{"formula": "Ag12In3Ni", "sg": "P4/mmm", "case": "[001] axis strained by +2.4%, remaining dimensions unchanged", "xc": "r2SCAN", "density of states within about 0.4 eV of the Fermi energy [states/eV per atom]": 0.352, "strain energy Es [meV atom⁻¹]": 3.564, "uniaxial stress (tension positive) [GPa]": 2.709}
{"formula": "CoGe8Pd2Pt", "sg": "C2", "xc": "r2SCAN", "density of states within about 0.4 eV of the Fermi energy [states/eV per atom]": 0.318}
{"formula": "Th3P4-type La3Te4", "case": "+1% uniaxial strain parallel to [110]", "xc": "PBEsol", "density of states within about 0.4 eV of the Fermi energy [states/eV per atom]": 0.735, "strain energy Es [meV atom⁻¹]": 0.707, "uniaxial stress (tension positive) [GPa]": 0.706}
{"formula": "SSe9Sn3V2", "sg": "P3m1", "case": "lattice parameters set to Ta2Sn3SSe9 values", "xc": "rev-vdW-DF2", "density of states within about 0.4 eV of the Fermi energy [states/eV per atom]": 0.456, "spin polarization around the Fermi energy [%]": 63.13, "maximum site-projected spin moment [Bohr magnetons]": 1.302}
{"formula": "Sc9In2GaN3", "sg": "P-3m1", "xc": "r2SCAN", "density of states within about 0.4 eV of the Fermi energy [states/eV per atom]": 0.449}
{"formula": "Co8Mn4Pb3Sn", "sg": "Pm-3m", "case": "[001] axis strained by +1.6%, remaining dimensions unchanged", "xc": "PBEsol", "density of states within about 0.4 eV of the Fermi energy [states/eV per atom]": 0.536, "spin polarization around the Fermi energy [%]": 29.42, "maximum site-projected spin moment [Bohr magnetons]": 3.330, "strain energy Es [meV atom⁻¹]": 2.397, "uniaxial stress (tension positive) [GPa]": 3.641}
{"formula": "Al7Ir2Ni3Pt2", "sg": "P4/mmm", "xc": "HISS", "density of states within about 0.4 eV of the Fermi energy [states/eV per atom]": 0.228}
{"formula": "Ni2BiSbAs2", "sg": "P21", "case": "on the lattice of Pt2BiSbAs2", "xc": "LDA", "density of states within about 0.4 eV of the Fermi energy [states/eV per atom]": 0.550}
{"formula": "B5GaP6", "sg": "P3m1", "case": "ε_biax = +1.5% in the (10-10) plane", "xc": "r2SCAN", "density of states within about 0.4 eV of the Fermi energy [states/eV per atom]": 0.070, "strain energy Es [meV atom⁻¹]": 6.312, "average in-plane normal stress (+ tensile, − compressive) [GPa]": 5.357}
{"formula": "D019 Fe3Ge", "case": "parallel (FM) spin order", "xc": "PBEsol", "remark": "doubtful", "density of states within about 0.4 eV of the Fermi energy [states/eV per atom]": 0.883}
{"formula": "Ir3Ge7-type trimolybdenum heptaantimonide", "case": "[001] axis strained by +2%, remaining dimensions unchanged", "xc": "LDA", "density of states within about 0.4 eV of the Fermi energy [states/eV per atom]": 0.829}
{"formula": "zinc-blende titanium mononitride", "xc": "PBEsol", "density of states within about 0.4 eV of the Fermi energy [states/eV per atom]": 0.456, "energy relative to the WC-type phase [meV atom⁻¹]": 27.24}
{"formula": "Au2F4Li", "sg": "Fd-3m", "xc": "PBEsol", "density of states within about 0.4 eV of the Fermi energy [states/eV per atom]": 1.349}
{"formula": "AsGa2P2Sb", "sg": "Pmm2", "case": "lattice parameters set to Ga2AlP2As values", "xc": "AM05", "density of states within about 0.4 eV of the Fermi energy [states/eV per atom]": 0.426}
{"formula": "AlAs3Ga5N3", "sg": "P3m1", "case": "ε_biax = +1.2% in the (0001) plane", "xc": "HSE06", "density of states within about 0.4 eV of the Fermi energy [states/eV per atom]": 0.066}
{"formula": "NaFeH3", "sg": "P63/mmc", "case": "spins parallel", "xc": "LDA", "density of states within about 0.4 eV of the Fermi energy [states/eV per atom]": 0.464, "spin polarization around the Fermi energy [%]": -38.83}
{"formula": "Nb3VAu2", "sg": "P-1", "xc": "HISS", "density of states within about 0.4 eV of the Fermi energy [states/eV per atom]": 0.486}
{"formula": "NbSnTi2", "sg": "P42/mmc", "xc": "r2SCAN+rVV10", "density of states within about 0.4 eV of the Fermi energy [states/eV per atom]": 1.110, "spin polarization around the Fermi energy [%]": 1.32, "maximum site-projected spin moment [Bohr magnetons]": 0.650}
{"formula": "FeCoSi", "sg": "Pnma", "case": "at 10 GPa", "xc": "r2SCAN", "density of states within about 0.4 eV of the Fermi energy [states/eV per atom]": 0.648, "spin polarization around the Fermi energy [%]": -43.10, "maximum site-projected spin moment [Bohr magnetons]": 2.454}
{"formula": "NbS7TeW3", "sg": "P3m1", "xc": "vdW-DF2", "density of states within about 0.4 eV of the Fermi energy [states/eV per atom]": 0.220}
{"formula": "PdRu6Sn4", "sg": "P3m1", "case": "pressure: 9 GPa", "xc": "vdW-DF2", "density of states within about 0.4 eV of the Fermi energy [states/eV per atom]": 1.035, "spin polarization around the Fermi energy [%]": -10.49, "maximum site-projected spin moment [Bohr magnetons]": 1.000}
{"formula": "Co2PbSn3", "sg": "Pn-3m", "xc": "SCAN+rVV10", "remark": "doubtful", "density of states within about 0.4 eV of the Fermi energy [states/eV per atom]": 0.695}
{"formula": "SnPt3Te8", "sg": "P-3m1", "case": "+1% biaxial strain in the (0001) plane", "xc": "SG4", "density of states within about 0.4 eV of the Fermi energy [states/eV per atom]": 0.402}
{"formula": "AuCo4", "sg": "I4/m", "case": "ferromagnetically ordered", "xc": "PBEsol", "density of states within about 0.4 eV of the Fermi energy [states/eV per atom]": 1.058, "spin polarization around the Fermi energy [%]": -68.52, "maximum site-projected spin moment [Bohr magnetons]": 1.639}
{"formula": "Pt2S3Te", "sg": "P-1", "xc": "rev-vdW-DF2", "density of states within about 0.4 eV of the Fermi energy [states/eV per atom]": 0.242, "total energy with respect to the Pm-ordered phase [meV atom⁻¹]": 5.063}
{"formula": "Ba3FeO9Sn2", "sg": "P-3m1", "case": "[11-20] axis strained by +1.6%, remaining dimensions unchanged", "xc": "PBEsol", "density of states within about 0.4 eV of the Fermi energy [states/eV per atom]": 0.155, "spin polarization around the Fermi energy [%]": 22.21, "maximum site-projected spin moment [Bohr magnetons]": 3.174, "strain energy Es [meV atom⁻¹]": 2.469, "uniaxial stress (tension positive) [GPa]": 4.045}
{"formula": "Ca3Cl2Cu2O4", "sg": "I4/mmm", "case": "ε_biax = -2% in the (100) plane", "xc": "PBEsol", "density of states within about 0.4 eV of the Fermi energy [states/eV per atom]": 0.148, "strain energy Es [meV atom⁻¹]": 5.522, "average in-plane normal stress (+ tensile, − compressive) [GPa]": -3.106}
{"formula": "AuCr2Ni", "sg": "P4/mmm", "case": "+2.4% uniaxial strain parallel to [110]", "xc": "rev-vdW-DF2", "density of states within about 0.4 eV of the Fermi energy [states/eV per atom]": 1.091, "maximum site-projected spin moment [Bohr magnetons]": 2.190}
{"formula": "Nb2Ni", "sg": "Cmmm", "case": "Cmmm ordered phase", "xc": "optB86b-vdW", "density of states within about 0.4 eV of the Fermi energy [states/eV per atom]": 1.106}
{"formula": "S3Se7V2Zr3", "sg": "P3m1", "xc": "v2-sregTM", "density of states within about 0.4 eV of the Fermi energy [states/eV per atom]": 0.434, "spin polarization around the Fermi energy [%]": 68.01, "maximum site-projected spin moment [Bohr magnetons]": 1.327}
{"formula": "Cu2CdSnS4", "sg": "Ama2", "xc": "PBEsol", "density of states within about 0.4 eV of the Fermi energy [states/eV per atom]": 0.322, "total energy with respect to the I-42m-ordered phase [meV atom⁻¹]": 76.62}
{"formula": "VAu4", "sg": "C2/m", "case": "-2.4% biaxial strain in the (001) plane", "xc": "optB86b-vdW", "density of states within about 0.4 eV of the Fermi energy [states/eV per atom]": 0.743, "maximum site-projected spin moment [Bohr magnetons]": 1.902, "experimental value": "unstrained VAu4 (I4/m): ordered moment = 1 μB (for V, pulsed-field magnetization)"}